Computed values

Sr2InTaO6 (#12) | DFT-PBEsol | volume 13 Å³ per atom; vs experiment: volume = 13.61 Å³/atom (diffraction)
BaAuZn3 (I4mm) | DFT-PBEsol | volume 21 Å³ per atom
wurtzite MgSe (#186), +1% biaxial strain parallel to (0001) | PET-MAD-S 1.6 (machine-learned potential) | volume 27 Å³ per atom
ilmenite-type CaSnO3, +1% biaxial strain parallel to (0001) | DFT (LDA) | volume 13 Å³ per atom; vs experiment: unstrained CaSnO3 (R-3): volume = 13.29 Å³/atom (diffraction)
Cu3Si (#221) | vdW-DF-cx | volume 12 Å³ per atom
Ac2YTl3Te6 (C2/m) | PET-MAD-S 1.6 (machine-learned potential) | volume 39 Å³ per atom
AuGaS2 (#121) | r²SCAN+D3(BJ) | volume 23 Å³ per atom
Zr3C (#167) | DFT-PBEsol | volume 18 Å³ per atom
RhCu2Ga (#123) | SCAN | volume 13 Å³ per atom
2H-ZnSe, +1% biaxial strain parallel to (11-20) | PET-OMat-S (machine-learned potential) | volume 24 Å³ per atom; vs experiment: unstrained ZnSe (P63mc): volume = 22.39 Å³/atom (diffraction)
CdHg4Se3Te2 (Imm2), -0.8% biaxial strain in the (001) plane | Stillinger-Weber (force field) | volume 30 Å³ per atom
CuSnBi (P63mc), at 1 GPa | DFT-HSE06 (remark: doubtful: it relaxed to a cell whose proportions differ from the given one's by over 8%) | volume 24 Å³ per atom